CsCl-type RuAl / GGA-PBEsol / mean atomic volume 13.2 Å3/atom [experimental value: volume 13.39 Å³/atom (diffraction)]
TlInCd2F4Cl2 (space group I4mm) / rVV10 / bulk modulus B0 38 GPa
delafossite AgAlO2 (space group R-3m), under 6 GPa pressure / GGA-PBEsol / calculated lowest direct bandgap 2.781 eV
InSeO3F (space group P21/m) / r²SCAN / directional harmonic mean hole mass ⟨1/mh*⟩⁻¹ 1.522 m_0
K2PbCl6 (space group P-3m1) / GGA-PBEsol (remark: without LO-TO splitting) / highest-frequency Γ mode without LO–TO splitting 269 cm-1
Ag2CdSnSSe3 (space group Cm) / PET-OMAD-S (machine-learned potential) / bulk modulus B0 53 GPa
InGa5P3Sb3 (space group P3m1), under 3 GPa pressure / r2SCAN+D3(BJ) / mean atomic volume 23.9 Å3/atom
AuPdSn (space group P4/nmm) / PET-OMAD-S (machine-learned potential) / formation energy per atom -0.34 eV per atom
Hf3PtSe8 (space group P-3m1), (0001)-plane biaxial strain: -0.8% / rVV10 (remark: without LO-TO splitting) / highest-frequency Γ mode without LO–TO splitting 221 cm-1
TiSi3Ge4 (space group Pm) / GGA-PBEsol / formation energy per atom 0.09 eV per atom
SrHg2Al2 (space group I4/mmm) / MACE-MPA-0 (machine-learned potential) / Voigt–Reuss–Hill shear modulus 17.61 GPa / Young's modulus E in the Hill approximation 47.53 GPa / c11 69.48 GPa / c12 36.60 GPa / c13 45.65 GPa / c33 85.37 GPa
Li2TlAsSe4 (space group I-42m) / MACE-MPA-0 (machine-learned potential) / formation energy per atom -0.59 eV per atom